Calculated properties

1. Li₄W₂Mn₃H₁₈ (space group #44): r²SCAN atomic volume 6.4 Å^3/atom
2. TiCr₃Al₂ (space group #164): r²SCAN net spin moment 0.16 Bohr magnetons per atom
3. Bi2ZnTiO6 (space group R3): r2SCAN+D4 atomic volume 12.6 Å^3/atom
4. BaPbCr₂O₅ (space group #129): r2SCAN+U maximum magnetic moment on an individual atom 2.30 μ_B, magnetization 0.00 T, energy by which FM order is favored over the best competing order -60.4 meV per magnetic atom
5. AlNbO₃ (space group #194): r²SCAN atomic volume 10.2 Å^3/atom
6. LiNbO3-type FeScO₃: r²SCAN maximum magnetic moment on an individual atom 3.76 μ_B, magnetization 0.00 T, energy by which FM order is favored over the best competing order -237 meV per magnetic atom [lab value: ordered moment 3.71 μB (for Fe, 5 K, neutron powder diffraction)]
7. Fe₉F₃₁ (space group #146): r2SCAN+U maximum magnetic moment on an individual atom 4.09 μ_B, magnetization 0.11 T, energy by which FM order is favored over the best competing order -146 meV per magnetic atom
8. KAuO2 (space group Pmna): HSE06 computed E_g^dir 2.78 eV
9. Al2NbO5 (space group P21/c): r²SCAN computed E_g^dir 0.72 eV
10. SrPdF₆ (space group #148): r²SCAN compression modulus 54 GPa
11. CrWF6 (space group R32), (10-11) surface: r2SCAN+U surface energy σ 0.99 J/m^2
12. TaVI₆ (space group #43): r²SCAN (remark: the magnetic order is undecided) maximum magnetic moment on an individual atom 2.54 μ_B, magnetization 0.07 T, energy by which FM order is favored over the best competing order 1 meV per magnetic atom